1. layered hexagonal aluminium nitride: DFT-PBE calculated band gap 3.5 eV; vs measured: AlN (P63mc): band gap 6.0 eV (direct)
2. I8 Mg1 Pb3 in P2/m, ultrathin sheet, 2L: PBE+D3(BJ) calculated band gap 2.5 eV
3. F4 Ga1 Na1 in Cmcm: HSE06@PBE calculated band gap 7.3 eV
4. γ-CuBr in F-43m, (110) surface, 8.1 Å film: DFT (LDA) (remark: doubtful: this method may have relaxed the cell to another structure than the given one) calculated band gap 1.4 eV; vs measured: bulk CuBr (cubic (Td), F-43m): band gap 3.08 eV (single crystal, direct)
5. beta-trisilicon tetranitride in P6₃/m, (0001) slab, 7.3 Å thick: PBE0@PBE calculated band gap 4.1 eV; vs measured: bulk Si3N4 (amorphous): band gap 5.0 eV (stoichiometric)
6. Nb1 S4 Sn1, ultrathin sheet: RPBE calculated band gap 0.0 eV
7. Cd2ZnS2Se in I-4m2: vdW-DF-cx calculated band gap 1.1 eV
8. Ba1 Ca1 Hf1 O6 Zr1 in F4̄3m: DFT (LDA) calculated band gap 3.4 eV
9. wurtzite aluminium antimonide, (101̄0) slab, 15.1 Å thick: DFT-PBEsol calculated band gap 0.9 eV; vs measured: bulk AlSb (F-43m): band gap 1.6 eV (300 K)
10. ZB indium monophosphide, (1 1 0) slab, 4.2 Å thick: HSE06@PBE calculated band gap 2.4 eV; vs measured: bulk InP (cubic (-43m), F-43m): band gap 1.35 eV
11. Ag1 Au1 S1 in Cmcm: HSE06@PBE calculated band gap 1.2 eV
12. Ag1 Bi1 P2 Se6 in R3̄, ultrathin sheet, 2L: HSE06@PBE calculated band gap 2.3 eV; vs measured: bulk Ag1 Bi1 P2 Se6 (R-3): band gap 1.44 eV (single crystal, optical transmission)